Cu2CoSnS4 (I-42m) was studied in r2SCANh, where its formation energy per atom equals -0.5 eV per atom.

In experiments on InYBa2Te5 (Cmc21), the band gap is 1.36 eV (powder, diffuse reflectance). InYBa₂Te₅ (#36) (r2SCAN+rVV10 optimized structure) was studied in CAM-B3LYP, where its calculated minimum direct band gap equals 3.77 eV.

Measurements on Mo2Bi2O9 (P21/c) find a band gap of 3.1 eV. beta-Mo₂Bi₂O₉ was studied in rev-vdW-DF2, where its calculated E_gap equals 2.6 eV.

Experiment gives In2Li2GeSe6 (Cc) a band gap of 2.3 eV. Within HSEsol, In₂Li₂GeSe₆ (#9) is found to have a calculated minimum direct band gap of 2.08 eV.